First-principles data

NaSbTe2 (R-3m, #166) | r2SCANh | calculated minimum direct band gap 1.62 eV | ρ_calc 5.26 g/cm^3 [lab value: NaSbTe2 (alloy, Fm-3m): band gap = 0.47 eV; NaSbTe2 (cubic, Fm-3m): density = 5.24 g/cm³ (calculated from lattice parameters; quenched, metastable)]
gold(I) cyanide (P6mm, #183) | r2SCAN+rVV10 | total magnetic moment per atom 0.00 μB per atom